Simulation summary

Compound	Space group	System	Theory	Remark	Result	measured
Cl4Cs2Hg	Pnma, No. 62	-	rVV10	from a calculation that gave no moduli	elastic constant C11 38.3 GPa; elastic constant C12 10.7 GPa; elastic constant C13 8.4 GPa; elastic constant C33 16.1 GPa; elastic constant C44 0.1 GPa; elastic constant C66 0.4 GPa	-
hexagonal B2Re	-	-	LDA	-	isotropic shear modulus 294 GPa; isotropic Young's modulus 696 GPa; isotropic Poisson's ratio 0.186; elastic constant C11 686 GPa; elastic constant C12 177 GPa; elastic constant C13 140 GPa	shear modulus = 273 GPa (hexagonal B2Re type, 295 K, resonant ultrasound spectroscopy), Young's modulus = 712 GPa (polycrystal, nanoindentation), Poisson's ratio = 0.163 (polycrystal, 300 K, resonant ultrasound spectroscopy), C11 = 674 GPa (hexagonal B2Re type, 295 K, resonant ultrasound spectroscopy), C12 = 192 GPa (hexagonal B2Re type, 295 K, resonant ultrasound spectroscopy), C13 = 185 GPa (295 K, resonant ultrasound spectroscopy)
Ga4SnSe7	Pc	on the r2SCAN+rVV10 structure	r²SCAN0	-	calculated least direct gap 3.65 eV	band gap = 2.55 eV (monoclinic, single crystal)
Ag2CrO4	Pnma	-	LAK	-	lattice constant a 10.195 Å; lattice constant b 7.060 Å; lattice constant c 5.612 Å	a = 10.065, b = 7.013, c = 5.538 Å (powder X-ray diffraction, on the paper's own axes)
As3Ir	Im-3, No. 204	-	optB88-vdW	-	volume 19.9 Å³/atom	volume = 18.97 Å³/atom (diffraction)
Cr2FeO4	Fd-3m, No. 227	-	r²SCANh	-	elastic constant C33 261 GPa; elastic constant C44 87.6 GPa; elastic constant C66 87.6 GPa	C44 = 116.7 GPa (chromite, single crystal, 298 K)
K2PdSe10	Pbam, No. 55	-	vdW-DF3-opt2	-	calculated band gap 0.54 eV	-
MgZn2-type GdRu2	-	-	LAK	-	net magnetic moment 1.84 μB/atom	saturation moment per atom = 2.12 μB (C14)
zinc-blende BeS	-	-	rVV10	-	volume 14.6 Å³/atom	-
WCl4	C2/m	-	HSEsol	-	calculated band gap 1.24 eV	-
AgRb2S4V	Fddd, No. 70	-	revPBE+D3	-	calculated least direct gap 1.50 eV	-
Ge3NaP3	Pmc2_1, No. 26	-	r²SCAN+D3	-	formation energy -0.22 eV/atom	-
inverse spinel CuFe2O4	Imma, No. 74	-	B3LYP	of the electrons alone, at long wavelengths	refractive index 2.47; birefringence 0.223	-
wurtzite-derived BeN2Si	-	-	PBE	-	calculated band gap 5.15 eV	-
H3O6RbSe2	P2_12_12_1, No. 19	-	r²SCAN+D3	-	lattice constant a 5.896 Å; lattice constant b 6.163 Å; lattice constant c 17.697 Å	a = 5.919, b = 6.252, c = 17.951 Å (diffraction, on the paper's own axes)
scheelite-type O4SrW	-	-	rVV10	-	volume 15.0 Å³/atom	-